{"compound": "InTiHf", "space_group": "P4/nmm, No. 129", "method": "rev-vdW-DF2", "V/N [Å^3/atom]": 21}
{"compound": "FeZnSb", "space_group": "P4/nmm, No. 129", "method": "HISS", "remark": "doubtful: a missing or small moment may come from starting with too little spin, or none", "V/N [Å^3/atom]": 16}
{"compound": "Ti2MoSn", "space_group": "Cmcm", "method": "r2SCAN", "V/N [Å^3/atom]": 17}
{"compound": "Al2NP", "space_group": "Pmc21, No. 26", "system": "-1.5% [010] uniaxial strain", "method": "WC", "V/N [Å^3/atom]": 15}
{"compound": "ordered Ti0.2Zr0.8", "space_group": "R-3m, No. 166", "method": "r2SCAN+SOC", "V/N [Å^3/atom]": 22}
{"compound": "InAcTe2", "space_group": "P21/m, No. 11", "method": "r2SCAN+SOC", "V/N [Å^3/atom]": 34}
{"compound": "MgTeO4", "space_group": "I-4, No. 82", "method": "HISS", "V/N [Å^3/atom]": 23}
{"compound": "TiVN", "space_group": "P3m1", "method": "LDA", "V/N [Å^3/atom]": 11}
{"compound": "RhNb3", "space_group": "Pm-3n, No. 223", "method": "vdW-DF3-opt1", "V/N [Å^3/atom]": 17, "experiment": "volume = 16.73 Å³/atom (diffraction)"}
{"compound": "Sc2AsPSe8", "space_group": "C2, No. 5", "method": "SevenNet-0+D3(BJ) (machine-learned potential)", "V/N [Å^3/atom]": 24}
{"compound": "ordered Sn0.5Si0.125Ge0.375", "space_group": "Cm, No. 8", "system": "-0.5% [001] uniaxial strain", "method": "r2SCAN+rVV10", "V/N [Å^3/atom]": 28}
{"compound": "ordered Ga0.2In0.8As0.6P0.4", "space_group": "R3m, No. 160", "method": "PET-MAD-S 1.6 (machine-learned potential)", "V/N [Å^3/atom]": 26}